Calculated properties

Compound; Space group; Case; Theory; Remark; Highest Γ-point phonon frequency [cm-1]; experiment
Ti5Mo intermetallic; Cmmm; using the V5Mo cell parameters; r2SCAN; without LO-TO splitting; 329; -
thallium hexafluoroantimonate; R-3m; shear strain of +3% between the [1-100] and [11-20] directions; r2SCAN; without LO-TO splitting; 631; -
ScIn2Ga2N5; R3m; -; PBEsol; without LO-TO splitting; 684; -
Li2Ga intermetallic; Cmcm; uniaxial strain ε = -2% along [010]; HSE06; without LO-TO splitting; 419; -
antifluorite magnesium silicide; -; +3% (110) biaxial strain, out-of-plane dimension fixed; PET-OMAD-S (machine-learned potential); without LO-TO splitting; 263; unstrained Mg2Si (Fm-3m): highest zone-centre phonon = 267 cm⁻¹ (at 300 K)
barium metatantalate; Pbam; -; PBEsol; "doubtful: two programs disagree under PBEsol; without LO-TO splitting"; 825; -
Y4Au3Zn intermetallic; P4/mmm; -; PET-MAD-S 1.6 (machine-learned potential); without LO-TO splitting; 172; -
TlGeSbCl6; P312; using the TlGeSbBr6 cell parameters; r2SCAN; without LO-TO splitting; 231; -
HfZrZnIn intermetallic; I4/mmm; P = 5 GPa; PBEsol; without LO-TO splitting; 219; -
rubidium magnesium antimonide (RbMg4Sb3); P4/mmm; -; PBEsol; without LO-TO splitting; 273; -
Al3PBi2; P3m1; -; PBEsol; without LO-TO splitting; 403; -
CdHg3Te4; R3m; at 0.5 GPa; r2SCAN; without LO-TO splitting; 149; -
Ta2Nb2CN; P3m1; -; HSE06; without LO-TO splitting; 662; -
RbClF; I4/mmm; -; r2SCAN; without LO-TO splitting; 425; -
Y2PdAg intermetallic; P4/mmm; +2% (110) biaxial strain, out-of-plane dimension fixed; optPBE-vdW; without LO-TO splitting; 153; -
VPd2Pt intermetallic; P4/mmm; ε_biax = -1.6% in the (100) plane; r2SCAN; without LO-TO splitting; 223; -
vanadium zinc carbide (V2Zn2C); R-3m; -; HSE06; without LO-TO splitting; 729; -
AlBN2; R3m; +2% biaxial strain in the (0001) plane; r2SCAN; without LO-TO splitting; 1022; -
Cd3Pt4Li intermetallic; I4/mmm; -; PET-OMAD-S (machine-learned potential); without LO-TO splitting; 340; -
potassium thallium iodide (KTlI2); R3m; uniaxial strain ε = +3% along [11-20]; PET-OMat-S (machine-learned potential); without LO-TO splitting; 98; -
ordered Ge0.5Si0.5C; P-4m2; -; r2SCAN; without LO-TO splitting; 795; -
ordered MgSe0.5Te0.5; R-3m; P = 2 GPa; r2SCAN; without LO-TO splitting; 318; -
zinc chromium fluoride (ZnCrF6); R-3; -; PBEsol; without LO-TO splitting; 628; -
GeSi2; Imma; uniaxial strain ε = -0.5% along [010]; r2SCAN; without LO-TO splitting; 506; -